First-principles data

BeMgSi2P4 [I-4] by DFT-HSE06 -> mean electron mass 0.36 electron masses
Pd5Zn [Cmmm] by DFT-HSE06 -> density of states within about 0.2 eV of the Fermi level 0.628 states/eV per atom
ordered Ti3Mo0.5W0.5Co2 [I4/mmm, No. 139] by SevenNet-0 (machine-learned potential) -> volume 14 Å³ per atom
ordered TiPdGe0.5Si0.5 [R3m, No. 160] by DFT (LDA) -> energy of formation -0.7 eV per atom
zincblende GaSb by sX-LDA -> theoretical band gap 0.4 eV [observed: band gap = 0.81 eV (zinc blende, 0 K, temperature-dependent photoluminescence)]
Al2 Mo1 Ru3 [Cmmm, No. 65] by r2SCAN+SOC -> density of states within about 0.2 eV of the Fermi level 0.322 states/eV per atom
Ag1 In2 Sr1 [R3m, No. 160] by DFT-PBEsol -> volume 28 Å³ per atom
Cd1 Hg1 Mg1 Se3 [Imm2, No. 44] by PET-MAD-S 1.6 (machine-learned potential) -> energy of formation -0.8 eV per atom